PBE run on HfTeS₂, Bi dopant on a Te site (BiTe) in a sheet, doped with 25% bismuth finished: density of states within about 0.4 eV of the Fermi level = 0.197 states/eV per atom
PBE run on Mn2SiGe (space group P21), (001) surface, 4.6 Å film finished: work function = 4.36 eV
r2SCAN run on CdO (space group F-43m) finished: bulk modulus = 108 GPa [lab value: CdO (Fm-3m): bulk modulus 150 GPa (powder, high-pressure X-ray diffraction)]
PBEsol run on ordered AlP₀.₅Sb₀.₅ (space group R3m) finished: energy of formation = -0.26 eV per atom
r2SCAN run on Pb₂GaHg₂Pt (space group R3̄m), neutral Pt monovacancy (VPt), 24-atom simulation cell, with respect to the elemental phases (remark: doubtful: it includes the strain energy of another functional's geometry) finished: defect formation energy = 1.09 eV
SevenNet-l3i5 (machine-learned potential) run on AuPd (space group R3̄m), (112̄0) slab, t_film = 8.6 Å finished: surface energy = 1.32 J/m²
MEAM (force field) run on CuPt (space group R3̄m), (101̄1) slab, t_film = 4.6 Å finished: surface energy = 1.72 J/m²
HSE06@PBE run on rock-salt KCl (space group Fm-3m), (110) surface, 13.3 Å film finished: calculated band gap = 5.64 eV [lab value: bulk KCl (Fm-3m): band gap 8.4 eV (direct)]